First-principles data

r2SCAN run on orthorhombic Ni9Ge [Amm2] finished: maximum on-site magnetic moment = 0.78 μ_B, magnetic polarization J = 0.55 T, magnitude of the spin polarization at the Fermi level = 73 %, E(lowest non-FM order) − E(FM) = 46 meV per magnetic atom
r2SCAN run on orthorhombic Mn3Co3Ga2 [Pmmm] (remark: the magnetic order is undecided) finished: maximum on-site magnetic moment = 3.58 μ_B, magnetic polarization J = 1.75 T, magnitude of the spin polarization at the Fermi level = 22 %, E(lowest non-FM order) − E(FM) = 2 meV per magnetic atom
r2SCAN run on monoclinic PtAu2O5 [C2/m] (remark: the magnetic order is undecided) finished: maximum on-site magnetic moment = 0.09 μ_B, magnetic polarization J = 0.00 T, magnitude of the spin polarization at the Fermi level = 83 %, E(lowest non-FM order) − E(FM) = 4 meV per magnetic atom
r2SCAN+U run on V2(SO4)3 [R-3] finished: maximum on-site magnetic moment = 1.57 μ_B, magnetic polarization J = 0.21 T, E(lowest non-FM order) − E(FM) = 1 meV per magnetic atom
r2SCAN run on orthorhombic Y2CoRu2 [Cmce] finished: maximum on-site magnetic moment = 1.82 μ_B, magnetic polarization J = 0.00 T, magnitude of the spin polarization at the Fermi level = 0.00 %, E(lowest non-FM order) − E(FM) = -15 meV per magnetic atom
r2SCAN+rVV10 run on triclinic Ag5TiS4 [P-1] (remark: the magnetic order is undecided) finished: maximum on-site magnetic moment = 0.42 μ_B, magnetic polarization J = 0.00 T, E(lowest non-FM order) − E(FM) = 0.0 meV per magnetic atom
r2SCAN+U+rVV10 run on monoclinic V2WO7 [P21/c] (remark: the magnetic order is undecided) finished: maximum on-site magnetic moment = 0.82 μ_B, magnetic polarization J = 0.21 T, E(lowest non-FM order) − E(FM) = 0.0 meV per magnetic atom
r2SCAN run on orthorhombic Ti3Fe3Ir3Ga2Ge [Imm2] (remark: the magnetic order is undecided) finished: maximum on-site magnetic moment = 1.61 μ_B, magnetic polarization J = 0.03 T, magnitude of the spin polarization at the Fermi level = 31 %
r2SCAN+rVV10 run on monoclinic Fe2SBr2 [Cm] finished: maximum on-site magnetic moment = 3.33 μ_B, magnetic polarization J = 0.00 T, E(lowest non-FM order) − E(FM) = -114.3 meV per magnetic atom
r2SCAN+U run on rhombohedral BiNiO3 [R3] finished: maximum on-site magnetic moment = 1.67 μ_B, magnetic polarization J = 0.00 T, E(lowest non-FM order) − E(FM) = -51 meV per magnetic atom [experiment: BiNiO3 (P-1): ordered moment = 1.76 μB (for Ni, 5 K, neutron powder diffraction)]
r2SCAN+rVV10 run on trigonal K4Mg2OsTaO6F6 [P3m1] finished: maximum on-site magnetic moment = 0.77 μ_B, magnetic polarization J = 0.00 T
r2SCAN+rVV10 run on rhombohedral Ni2Ir2S5 [R-3m] finished: maximum on-site magnetic moment = 0.96 μ_B, magnetic polarization J = 0.07 T, magnitude of the spin polarization at the Fermi level = 26 %